When HfSc3Ni2 (space group Fmm2) is calculated with DFT (r2SCAN), the volume is 19 Å³/atom. We ran hybrid DFT (HSE06) on trigonal In2GaAlAs4 (space group P3m1, no. 156) and found that its volume is 26 Å³/atom. When cubic AgTeF6 (space group Fm-3m, no. 225) (under biaxial strain of +1.6% in the (111) plane) is calculated with hybrid DFT (HSE06) (remark: without LO-TO splitting), the highest zone-center phonon is 495 cm-1. When Mg5SSe4 (space group I4/mmm) (-0.75% biaxial strain in the (001) plane) is calculated with BEEF-vdW, the energy relative to the unstrained cell is 0.982 meV/atom and the mean in-plane stress, positive in tension is -1.026 GPa. We ran r2SCAN+rVV10 on orthorhombic CaBiO2Cl (space group Cmcm, no. 63) and found that its calculated band gap is 3.9 eV. When Pd3Pt (space group I4/mmm) is calculated with PET-MAD-S 1.6 (machine-learned potential), the formation energy is 0.0 eV/atom. We ran DFT (r2SCAN) on cubic VInF3 (space group Pm-3m, no. 221) (under biaxial strain of -1% in the (111) plane) and found that its highest zone-centre vibration of the computed cell is 503.8 cm⁻¹, its largest spin moment on one atom is 2.409 μB, its energy relative to the unstrained cell is 0.689 meV/atom and its mean in-plane stress, positive in tension is -0.757 GPa. We ran hybrid DFT (HSE06) on tetragonal BaRh2As2 (space group I4/mmm, no. 139) (constrained to the BaRh2P2 lattice) (remark: without LO-TO splitting) and found that its highest zone-center phonon is 294 cm-1. When tetragonal Mn3Si4 (space group I4/mmm, no. 139) is calculated with r2SCAN-L, the volume is 11 Å³/atom. We ran DFT (r2SCAN) on gamma-Si3N4 (space group Fd-3m, no. 227) (+3% axial strain in the [111] direction) and found that its calculated smallest direct gap is 3.700 eV. Experiment gives unstrained Si3N4 (cubic spinel, Fd-3m) a band gap of 4.8 eV (powder, soft X-ray absorption and emission spectroscopy). When monoclinic Ca2SnTe2Se (space group C2/m, no. 12) is calculated with hybrid DFT (HSE06), the mean distance from Te to its 6 nearest neighbours is 3.166 Å and the mean distance from Se to its 6 nearest neighbours is 3.078 Å. When tetragonal Zr5Li (space group P4/mmm, no. 123) is calculated with DFT-PBEsol (remark: without LO-TO splitting), the highest zone-center phonon is 365 cm-1. We ran MACE-MPA-0 (machine-learned potential) on monoclinic Ca2O2Cl3 (space group C2/m, no. 12) (remark: doubtful: it relaxed to a cell whose proportions differ from the given one's by over 8%) and found that its volume is 22 Å³/atom. We ran DFT (r2SCAN) on rhombohedral Ga3AlBP5 (space group R3m, no. 160) (-2.25% axial strain in the [11-20] direction) and found that its calculated band gap is 1.0 eV. We ran r2SCAN+D3(BJ)-ATM on rhombohedral B5PAs3Sb (space group R3m, no. 160) and found that its volume is 14 Å³/atom. When 2H-SiC is calculated with DFT (r2SCAN), the lowest optical phonon at the zone centre (negative if imaginary) is 271.4 cm⁻¹, the mean lattice thermal conductivity at 300 K is 481.4 W/(m K), the lattice thermal conductivity across the c axis at 300 K is 504.4 W/(m K), the lattice thermal conductivity along the c axis at 300 K is 435.4 W/(m K) and the mean lattice thermal conductivity at 300 K with a single isotope of each element is 543.4 W/(m K). Experiment gives SiC (6H, P63mc) a thermal conductivity of 4.9 W/(cm K) (298 K), a thermal conductivity of 490 W/(m K) (single crystal, in the basal plane, 300 K, high purity) and a thermal conductivity of 273 W/(m K) (single crystal, along c, 300 K, semi-insulating). When rhombohedral RbYSTe (space group R3m, no. 160) is calculated with HISS, the bulk modulus is 38 GPa. We ran vdW-DF3-opt1 on L12 TiAl3 (space group Pm-3m) (+1% uniaxial strain along [110], other dimensions held) (remark: without LO-TO splitting) and found that its highest zone-center phonon is 344 cm-1. When tetragonal Ba2CrNbS4O2 (space group I4/mmm, no. 139) is calculated with MS1 (remark: not the ground state), the magnetic moment is 0.3 μB/atom. When monoclinic Sr2Ca2Mg2P2BiSb (space group Cm, no. 8) is calculated with rMS-RPBEl, the formation energy is -1.0 eV/atom. We ran PET-OMat-S+D3(BJ) (machine-learned potential) on 2H beta-GaSe (under biaxial strain of +1% in the (10-10) plane) and found that its lowest optical phonon at the zone centre (negative if imaginary) is 15.71 cm⁻¹. When cubic MnCu4In (space group F-43m, no. 216) is calculated with hybrid DFT (HSE06), the density of states within about 0.2 eV of the Fermi level is 0.307 states/eV per atom, the spin polarisation near the Fermi level is 17.80 % and the largest spin moment on one atom is 4.580 μB. Experiment gives MnCu4In (P63mc) an ordered moment of 4.5 μB (for Mn, at 22 K, by neutron diffraction). We ran vdW-DF on Ni4SnSiO8 (space group F-43m) (at 2 GPa) and found that its largest spin moment on one atom is 1.567 μB. When Mg8Te7O (space group P3m1) is calculated with DFT (r2SCAN), the calculated band gap is 1.3 eV. We ran SCAN on orthorhombic V2Nb2CN3 (space group Pmm2, no. 25) and found that its density of states within about 0.2 eV of the Fermi level is 0.488 states/eV per atom. We ran hybrid DFT (HSE06) on monoclinic Sr2Ca2Cd2P2BiSb (space group Cm, no. 8) and found that its volume is 29 Å³/atom. We ran LDA+U on O1-NiO2 (space group P-3m1) (remark: doubtful: it relaxed to a cell whose proportions differ from the given one's by over 8%) and found that its volume is 9 Å³/atom. When tetragonal PbZn3O4 (space group P-4m2, no. 115) is calculated with MACE-MPA-0 (machine-learned potential) (remark: doubtful: the cell is unstable against strain in DFT), the elastic constant C11 is 156.5 GPa, the elastic constant C12 is 51.20 GPa, the elastic constant C13 is 89.42 GPa, the elastic constant C33 is 125.5 GPa and the elastic constant C44 is -65.44 GPa. When rhombohedral ScMnFe3Co (space group R3m, no. 160) is calculated with r2SCAN+rVV10, the formation energy is -0.2 eV/atom. We ran r2SCAN+D3(BJ) on orthorhombic InSbS3 (space group Cmc2_1, no. 36) and found that its hole mass (harmonic mean over directions) is 0.561 m_e. We ran DFT (r2SCAN) on Ti4CN3 (space group Cmmm) and found that its electron-phonon coupling constant λ is 0.538 and its electrons' mean free path at 300 K is 5.205 nm. We ran DFT-PBEsol on ZnHg3SeTe3 (space group R3m) and found that its shear modulus (Hill average) is 15.43 GPa, its Young's modulus (Hill average) is 41.59 GPa, its elastic constant C11 is 71.44 GPa, its elastic constant C12 is 35.89 GPa, its elastic constant C13 is 29.62 GPa and its elastic constant C33 is 75.53 GPa.